First-principles data

When SrSn$_5$Te$_6$ in C2/m is calculated with r2SCAN+rVV10, the bulk modulus B$_0$ is 44 GPa.

When Sr$_2$InBi$_2$ in Cmc2$_1$ is calculated with r2SCAN+rVV10, the bulk modulus B$_0$ is 29 GPa.

When Y$_2$Ru$_2$Al in Immm is calculated with r2SCAN, the bulk modulus B$_0$ is 113 GPa.

We ran r2SCAN on BaNiSi$_3$ in Cmcm and found that its bulk modulus B$_0$ is 79 GPa.

When PdAuGa$_4$ in P4/mmm is calculated with r2SCAN, the bulk modulus B$_0$ is 95 GPa.

We ran r2SCAN on NbCuSi in P4/nmm and found that its bulk modulus B$_0$ is 195 GPa.

We ran r2SCAN on LiGe$_3$P$_3$ in Pmc2$_1$ and found that its bulk modulus B$_0$ is 38 GPa.

When ScAuIn$_2$ in I4/mmm is calculated with r2SCAN, the bulk modulus B$_0$ is 82 GPa.

When Ba2PtZn in R3m is calculated with r2SCAN+rVV10, the bulk modulus B$_0$ is 21 GPa.

We ran r2SCAN+rVV10 on cubic barium chloride and found that its bulk modulus B$_0$ is 34 GPa. Experiment gives BaCl2 (Pnma) a bulk modulus of 47.2 GPa.

We ran r2SCAN on TiFeIr$_4$Zn$_2$ in P4/mmm and found that its bulk modulus B$_0$ is 249 GPa.

When ZrFe2P2 in I4/mmm is calculated with r2SCAN, the bulk modulus B$_0$ is 203 GPa.

When MoTe$_2$ (molybdenum ditelluride) in P2$_1$/m is calculated with r2SCAN+rVV10, the bulk modulus B$_0$ is 40 GPa. When it is measured, the bulk modulus is 24 GPa (1T' monoclinic, high-pressure XRD equation of state).

When AgBiO$_2$ in P2$_1$/m is calculated with r2SCAN+rVV10, the bulk modulus B$_0$ is 46 GPa.

When Y$_4$SbPTe$_2$ in P2/m is calculated with r2SCAN+rVV10, the bulk modulus B$_0$ is 71 GPa.

When Rb$_2$TcF$_6$ in P$\bar{3}$m1 is calculated with r2SCAN, the bulk modulus B$_0$ is 30 GPa.

We ran r2SCAN on Ti$_4$Ta$_2$Nb$_2$W in P$\bar{1}$ and found that its bulk modulus B$_0$ is 157 GPa.

When La$_2$Cr$_2$C$_3$ in C2/m is calculated with r2SCAN, the bulk modulus B$_0$ is 123 GPa.

We ran r2SCAN on KAsO$_3$ (potassium metaarsenate) in P2$_1$2$_1$2$_1$ and found that its bulk modulus B$_0$ is 23 GPa.

When Mg$_2$Pd$_{21}$P$_6$ in Fm$\bar{3}$m is calculated with r2SCAN, the bulk modulus B$_0$ is 168 GPa.

We ran r2SCAN on Zr$_2$CAs in P6$_3$/mmc and found that its bulk modulus B$_0$ is 170 GPa.

When TeSe$_2$ in P1 is calculated with r2SCAN+rVV10, the bulk modulus B$_0$ is 21 GPa.

We ran r2SCAN+rVV10 on ordered AlSb$_{0.5}$As$_{0.5}$ in I$\bar{4}$2d and found that its bulk modulus B$_0$ is 66 GPa.

We ran r2SCAN on ordered Ba$_{0.25}$Sr$_{0.75}$Zn$_2$ in P3m1 and found that its bulk modulus B$_0$ is 38 GPa.

When Mn$_2$NiPd$_6$ in Fmmm is calculated with r2SCAN, the bulk modulus B$_0$ is 159 GPa.

When Sc8C5 in C2/m is calculated with r2SCAN, the bulk modulus B$_0$ is 101 GPa.

We ran r2SCAN on Cu8TeS5 in F-43m and found that its bulk modulus B$_0$ is 89 GPa.

We ran r2SCAN on CoNi$_5$ in Amm2 and found that its bulk modulus B$_0$ is 223 GPa.

We ran r2SCAN on HfCu$_4$Zn in F$\bar{4}$3m and found that its bulk modulus B$_0$ is 154 GPa.

We ran r2SCAN on FePd (iron palladium) in P4/nmm and found that its bulk modulus B$_0$ is 172 GPa.

We ran r2SCAN on Sc$_3$RhIr$_2$Sn$_3$ in P$\bar{6}$2m and found that its bulk modulus B$_0$ is 137 GPa.

We ran r2SCAN on TiNb$_3$Al$_4$ in Pmn2$_1$ and found that its bulk modulus B$_0$ is 144 GPa.